Simulation summary

CaLuVO₄ (Aem2); r²SCAN; calculated gap between filled and empty bands at the mesh's k-points, which can be wider than the band gap (0 if under 0.1 eV) 0.51 eV
Hf₅S₆Se₄ (P3̄m1), ordered P3̄m1 structure with 40% unlike-atom pairs; HSE06@PBE; calculated smallest direct gap 2.288 eV
2H ε-gallium(II) selenide, uniaxial [112̄0] strain of +1.2%; HSE06@PBE; calculated smallest direct gap 1.402 eV [expt.: unstrained GaSe (ε, P-6m2): smallest direct gap = 2.03 eV (single crystal, optical absorption)]
boron nitride (P6̄m2); vdW-DF-cx; volume 8.7 Å³ per atom [expt.: BN (F-43m): volume = 5.91 Å³/atom (diffraction)]
magnesium sulphide (P6₃mc); r²SCAN; calculated band gap 4.14 eV
SnZrNb2O8 (Pmm2); GGA-PBE (remark: doubtful: it includes the strain energy of another functional's geometry); energy of formation -2.39 eV per atom
aluminium niobate (Pnc2), under biaxial strain of -0.75% in the (100) plane; GGA-PBEsol; lowest optical phonon at the zone centre (negative if imaginary) 145.2 cm⁻¹
HfW₂TiO₈ (P2/m); PET-OMat-S (machine-learned potential) (remark: doubtful: it relaxed to a cell whose proportions differ from the given one's by over 8%); volume 12.1 Å³ per atom
Cr₂MoN₃ (Immm); r²SCAN (remark: doubtful); density of states within about 0.2 eV of the Fermi level 0.280 states/eV per atom; spin polarisation near the Fermi level -8.29 %; largest spin moment on one atom 2.357 μB
Li2Zn2PAs (R3m), +1.2% biaxial strain in the (0001) plane; CHGNet 0.3.0 (machine-learned potential); energy relative to the unstrained cell 0.942 meV/atom; mean in-plane stress, positive in tension 0.700 GPa
Al₃PAs₂ (I4̄m2); GGA-PBEsol (remark: without LO-TO splitting); top optical phonon 424 cm⁻¹
WMoS₂Te₂ (P6̄m2), under biaxial strain of +1% in the (101̄0) plane; rev-vdW-DF2; volume 21.6 Å³ per atom
HfWO₅ (Pmn2₁); GGA-PBE; longest distance from Hf to its first shell of neighbours 2.128 Å
SbAlNAs (P3m1); GGA-PBE; volume 20.9 Å³ per atom
hafnium titanate (P4̄m2); LDA; volume 10.0 Å³ per atom
rutile TiO2 (P42/mnm); GFN1-xTB (tight binding); shear modulus (Hill average) 87.84 GPa; Young's modulus (Hill average) 219.3 GPa; energy relative to the P3121 structure -118.0 meV/atom; Poisson's ratio (Hill average) 0.248 [expt.: shear modulus = 111 GPa (rutile), Young's modulus = 282 GPa (rutile, polycrystal, 298 K), Poisson's ratio = 0.27 (rutile, isotropic average)]